1. aluminum nickel phosphide Al2Ni3P [R-3m]: PET-OMat-S (machine-learned potential) formation energy -0.48 eV per atom
2. platinum telluride PtTe [P6_3/mmc], P = 1 GPa: DFT-PBEsol volume 21.2 Å³ per atom; vs experimental value: PtTe (P63/mmc) at ambient pressure: volume 19.93 Å³/atom (diffraction)
3. willemite-II Si3N4, P = 3 GPa: DFT-PBEsol lowest optical phonon at the zone centre (negative if imaginary) 272.3 cm⁻¹, mean electronic relative permittivity 4.712; vs experimental value: Si3N4 (amorphous) at ambient pressure: electronic permittivity 3.8
4. barium strontium cobalt fluoride BaSr3Co4F16 [Cm]: DFT (r2SCAN) magnetic moment 0.50 μB per atom
5. Rb2 S5 Si3 Sr8 [Fmm2]: DFT (r2SCAN) (remark: doubtful) density of states within about 0.4 eV of the Fermi level 0.472 states/eV per atom
6. Ga4Se3S [P3m1]: PBE+D3(BJ) volume 23.8 Å³ per atom
7. ordered Cd0.5Hg0.5Te [P3m1], P = 1.5 GPa: revPBE+U volume 36.3 Å³ per atom
8. CrB-type WB: DFT-PBEsol density of states within about 0.2 eV of the Fermi level 0.402 states/eV per atom, mean Fermi velocity 6.643 10⁵ m/s
9. gallium bismuth telluride GaBiTe4 [P2/m]: r2SCAN+D3(BJ) (remark: doubtful: it includes the strain energy of another functional's geometry) formation energy 0.00 eV per atom
10. As1 Fe2 La1 N1 [Cmcm]: DFT-PBEsol volume 14.0 Å³ per atom
11. lithium calcium silicide Li2CaSi [P4/mmm], P4/mmm atomic arrangement with 33% mixed pairs: DFT-PBE calculated band gap 0.00 eV
12. O6 Pb1 Sn1 Sr1 Ti1 [I-4], biaxial ε_∥ = -0.75%, (100) plane: DFT (LDA) lattice constant c 7.912 Å, density 7.636 g/cm³, mean distance to the nearest neighbour 2.068 Å, shortest distance from O to its first shell of neighbours 1.930 Å, longest distance from O to its first shell of neighbours 2.029 Å, strain normal to the (100) plane 0.661 %
13. sodium lithium vanadium oxide NaLiV2O4 [P-3m1], same cell size and shape as NaLiNb2O4: GW (G0W0@PBE) calculated band gap 0.73 eV
14. Ti2SeTe3 [P3m1]: hybrid DFT (HSE06) calculated band gap 0.00 eV
15. O2 Si1 [I4_1/amd]: SevenNet-0+D3(BJ) (machine-learned potential) energy relative to the P1 structure 115.7 meV/atom
16. Ge1 Si1 Zr1 [F222]: DFT-PBEsol formation energy -0.64 eV per atom
17. rocksalt CdS, biaxial ε_∥ = +3%, (001) plane: DFT-PBEsol energy relative to the unstrained cell 14.42 meV/atom, mean in-plane stress, positive in tension 3.835 GPa
18. ordered NiGe0.5Si0.5 [P2_1/m]: LAK density of states within about 0.2 eV of the Fermi level 0.247 states/eV per atom
19. tetragonal BaTiO3: GW (G0W0@PBE) calculated band gap 3.33 eV; vs experimental value: band gap 3.3 eV (n-type)
20. ordered Sn0.5Si0.5O2 [I4_1md]: r2SCAN+rVV10 hole mass (harmonic mean over directions) 1.403 m_e
21. ordered Sn0.5Ge0.25Si0.25 [P3m1]: GFN1-xTB (tight binding) elastic constant C44 17.82 GPa, Poisson's ratio (Hill average) 0.349, Vickers hardness (empirical estimate) 3.293 GPa, longitudinal speed of sound in a polycrystal 4.332 km/s, transverse speed of sound in a polycrystal 2.084 km/s, elastic Debye temperature 229.8 K
22. Ni-Au-Sn compound Ni3Au3Sn2 [Pmm2]: optB88-vdW formation energy 0.10 eV per atom
23. ordered Hf0.75Zr0.25O2 [P-4m2], ε_biax = +2.4% in the (001) plane, all other strains zero: DFT-PBE calculated smallest direct gap 4.062 eV
24. KSbP2O8 [R-3]: PET-OMat-S (machine-learned potential) volume 14.9 Å³ per atom
25. Cd1 Ge1 O4 Sn2, two-dimensional structure, same cell size and shape as Sn2GeZnO4: HSE06@PBE calculated band gap 2.03 eV
26. alpha-AlAsO4: PBE+D3(BJ) (remark: doubtful) hole mass (harmonic mean over directions) 6.237 m_e
27. As1 Bi5 Se3 Te3 [P3m1], biaxial ε_∥ = +3%, (0001) plane: PBE+D3(BJ) strain normal to the (0001) plane -3.365 %
28. alpha-Sn, biaxial ε_∥ = +1.5%, (001) plane: DFT (r2SCAN) density of states within about 0.2 eV of the Fermi level 0.038 states/eV per atom, energy relative to the unstrained cell 3.288 meV/atom, mean in-plane stress, positive in tension 0.969 GPa
29. yttrium scandium nitride YSc2N3 [P-3m1]: PBEsol0 (remark: doubtful: the step to a band edge, which was taken from another method's bands, may not hold here) calculated smallest direct gap 2.414 eV
30. Ge1 O2 Pb1 [Cm], same cell size and shape as SnGeO2: rev-vdW-DF2 calculated smallest direct gap 1.513 eV
31. lanthanum yttrium sulfide LaYS3 [P3m1]: DFT-PBE shear modulus (Hill average) 13.08 GPa, Young's modulus (Hill average) 36.65 GPa, elastic constant C11 93.00 GPa, elastic constant C12 65.00 GPa, elastic constant C13 48.91 GPa
32. InVC2 [R3m]: PET-OMAD-S (machine-learned potential) volume 13.6 Å³ per atom